Simulation summary

PET-OMat-S (machine-learned potential) predicts that Sc2Sb2S3Te3 (Cm) (remark: without LO-TO splitting) has a top optical phonon of 295 cm-1. GGA-PBE gives Ni₄ZrSrSi₄ (P4mm, No. 99) a density of 5.758 g/cm³, a mean distance to the nearest neighbour of 2.435 Å, a lattice constant a of 3.934 Å, a lattice constant c of 9.801 Å and a mean distance from the Ni site to its first shell of neighbours of 2.326 Å. PET-OMat-S (machine-learned potential) predicts that CrVMgO₄ (Imma, No. 74) has a shear modulus (Hill average) of 63.13 GPa and a Young's modulus (Hill average) of 167.5 GPa. GGA-PBEsol gives RuNiAl2 (P4/mmm) (+2% biaxial strain in the (110) plane, other dimensions held) a mean distance to the nearest neighbour of 2.550 Å, a shortest distance from Ni to its first shell of neighbours of 2.554 Å and a longest distance from Ni to its first shell of neighbours of 3.001 Å. PET-OMat-S (machine-learned potential) gives Ga4PNSb2 (I-4) an energy of formation of -0.15 eV/atom. GFN1-xTB (tight binding) predicts that Ga3Al4PAs6 (Cm) (+1% biaxial strain in the (100) plane) has an energy relative to the unstrained cell of 1.725 meV/atom and a mean in-plane stress, positive in tension of 1.213 GPa. PET-OMat-S (machine-learned potential) gives Al₁₀CrTa (P312, No. 149) a volume of 15.6 Å³/atom. GGA-PBE predicts that PbZrSrBaO₆ (Pmmm, No. 47) (remark: doubtful: it includes the strain energy of another functional's geometry) has an energy of formation of -2.44 eV/atom. GGA-PBEsol predicts that Ge3Si3N8 (C2) (+3% biaxial strain in the (100) plane) has a mean electron mass of 0.32 m_e. GGA-PBEsol gives ZnHgMgS₃ (P3m1, No. 156) a density of 4.788 g/cm³, a mean distance to the nearest neighbour of 2.403 Å, a lattice constant a of 3.971 Å, a lattice constant c of 9.816 Å and a mean distance from the Mg site to its 4 nearest neighbours of 2.434 Å. In the lab, Cr2CdS4 (Fd-3m) shows a volume of 19.05 Å³/atom (diffraction). GGA-PBEsol predicts that spinel Cr₂CdS₄ (Fd3̄m, No. 227) (without spin polarization) has a volume of 17.5 Å³/atom. PET-OMat-S+D3(BJ) (machine-learned potential) gives Al₂GaN₃ (P3m1, No. 156) a volume of 10.8 Å³/atom.